1. tetragonal Mg5CdZn4Sn2 [I4/mmm, No. 139]: r2SCAN+rVV10 ΔEf -0.03 eV/atom
2. tetragonal CdZn4O5 [I4/mmm, No. 139]: DFT (PBEsol) bulk modulus 169 GPa
3. orthorhombic silicon(IV) sulfide: r2SCAN+D3(BJ) (remark: without LO-TO splitting) top zone-centre optical mode 626 cm-1; vs observed: highest zone-centre phonon 630 cm⁻¹ (bulk chain structure of edge-sharing tetrahedra, Raman)
4. cubic K2TiRuC6 [Fm-3m, No. 225]: PBEsol+SOC electronic density of states near the Fermi level (within about 0.2 eV) 0.479 states/eV per atom
5. trigonal LaZrCo2Ga2 [P-3m1, No. 164]: r2SCAN meta-GGA (remark: without LO-TO splitting) top zone-centre optical mode 223 cm-1
6. orthorhombic TiSi2C3 [Imm2, No. 44]: SevenNet-0 (machine-learned potential) (remark: without LO-TO splitting) top zone-centre optical mode 751 cm-1
7. rhombohedral Cd2HgMg2S5 [R3m, No. 160]: DFT (PBEsol) hole eff. mass (directional harmonic avg.) 0.379 mₑ
8. trigonal NiCu3Ag2 [P-3m1, No. 164]: PET-OMAD-S (machine-learned potential) mean atomic volume 13.1 Å^3/atom
9. tetragonal Co4Al3Si [P4/mmm, No. 123]: r2SCAN meta-GGA electronic density of states near the Fermi level (within about 0.2 eV) 0.306 states/eV per atom, spin polarisation near the Fermi level 56.66 %, Hill shear modulus 120.9 GPa, aggregate Young's modulus Y (VRH) 302.1 GPa, single-crystal elastic constant C11 324.0 GPa, single-crystal elastic constant C12 139.1 GPa
10. rhombohedral CsKAuCl [R3m, No. 160]: DFT (PBEsol) highest Gamma-point phonon wavenumber of the calculated cell 125.7 cm-1
11. cubic Fr2BaSrF6 [Fm-3m, No. 225], under biaxial strain of +1% in the (111) plane: HISS mean atomic volume 24.2 Å^3/atom
12. Nb3Mn [Cmmm]: HSE06 hybrid DFT mean atomic volume 16.1 Å^3/atom
13. monoclinic Al2Te2BrI [Cm, No. 8]: rVV10 (remark: doubtful) average electron effective mass 0.36 mₑ
14. NiAu2In [P4/mmm]: r2SCAN+rVV10 electronic density of states near the Fermi level (within about 0.2 eV) 0.527 states/eV per atom, average electron speed at the Fermi level 6.311 10⁵ m/s
15. Na2TlPS4 [I-42m]: r2SCAN meta-GGA wavenumber of the lowest-lying optical phonon at the Brillouin zone centre (negative if imaginary) 41.49 cm-1, one-third of the trace of the high-frequency dielectric tensor 4.517, static refractive index n(0) averaged over directions 2.125, ne − no 0.113
16. Ba2ScFeO6 [Fm-3m]: r2SCAN+SOC (remark: not the ground state) max. atomic spin moment ms 2.473 μB, magnitude of the largest atomic orbital magnetic moment 0.004 μB
17. orthorhombic CdZnSeTe [I2_12_12_1, No. 24], P = 8 GPa: HSE06 hybrid DFT d_max from Cd to its first coordination shell 2.699 angstrom, relative volume change -11.68 %
18. rhombohedral Ca2PdPt3 [R-3m, No. 166]: optB88-vdW electronic density of states near the Fermi level (within about 0.4 eV) 0.570 states/eV per atom
19. Y2S2Te [P-3m1]: DFT (PBEsol) bulk modulus 66 GPa
20. monoclinic In4TeSe2S [Cm, No. 8], under biaxial strain of -4.5% in the (100) plane: HSE06+D3(BJ) (remark: without LO-TO splitting) top zone-centre optical mode 306 cm-1
21. triclinic Cs2As2TeSSe4 [P1, No. 1]: DFT (PBEsol) D_calc 4.380 g cm⁻³, ⟨dNN⟩ 2.627 angstrom, lattice constant a 6.723 angstrom, b-axis lattice constant 7.593 angstrom, lattice constant c 7.863 angstrom, mean distance between the arsenic site and the 5 closest atoms 2.584 angstrom
22. trigonal Cd3HgZn2Te6 [P3m1, No. 156], P = 1.5 GPa: HSE06 hybrid DFT relative volume change -3.285 %
23. hexagonal calcium monotelluride [P6_3/mmc, No. 194]: HSEsol computed energy gap 2.74 eV; vs observed: CaTe (Fm-3m): optical gap 4.1 eV
24. monoclinic ZrTiV2N2 [Pm, No. 6]: r2SCAN meta-GGA ΔEf -1.16 eV/atom